Calculated properties

* Ti₃MoSi₃Ge (#6): r²SCAN+rVV10 (remark: doubtful: it includes the strain energy of another functional's geometry) formation energy -0.42 eV/atom
* Fe₃O₄ (#227), under an applied pressure of 8 GPa: PBEsol largest spin moment on one atom 3.408 μB; vs measured: Fe3O4 (Fd-3m) at ambient pressure: ordered moment 3.82 μB (for Fe, A site, polarized neutron diffraction)
* InGa₂P₃ (#44): PBE formation energy -0.35 eV/atom
* TiO2 (P42/nmc), on the lattice of HfO2: GW (G₀W₀@PBE) computed band gap 2.87 eV; vs measured: unstrained TiO2 (phase not stated): band gap 3.0 eV (298 K)
* Sr2NiWS6 (Fm-3m): PET-OMat-S (machine-learned potential) shear modulus (Hill average) 12.02 GPa, Young's modulus (Hill average) 34.08 GPa, elastic constant C11 78.06 GPa, elastic constant C12 65.02 GPa, elastic constant C44 18.08 GPa
* BaCaNb2O6 (P4/mmm): SevenNet-0 (machine-learned potential) lowest optical phonon at the zone centre (negative if imaginary) -100.5 cm⁻¹
* AgNaHI (#99): SevenNet-l3i5+D3(BJ) (machine-learned potential) lowest optical phonon at the zone centre (negative if imaginary) -732.1 cm⁻¹
* HfGeSi (F222): PET-OMat-S (machine-learned potential) lowest optical phonon at the zone centre (negative if imaginary) 103.2 cm⁻¹
* PbPd₂O₃ (#65): MACE-MPA-0 (machine-learned potential) (remark: without LO-TO splitting) highest zone-center phonon frequency 599 cm-1
* TmYAg₂ (#225), +0.75% equibiaxial strain in (111): PBE volume 24.5 Å³/atom
* AgI (F-43m), +3% biaxial strain in the (001) plane: PBE (remark: without LO-TO splitting) highest zone-center phonon frequency 88 cm-1; vs measured: AgI (P63mc): highest zone-centre phonon 112 cm⁻¹ (nanostructure, Raman scattering)
* ScCl₃ (#148): LDA (remark: without LO-TO splitting) highest zone-center phonon frequency 369 cm-1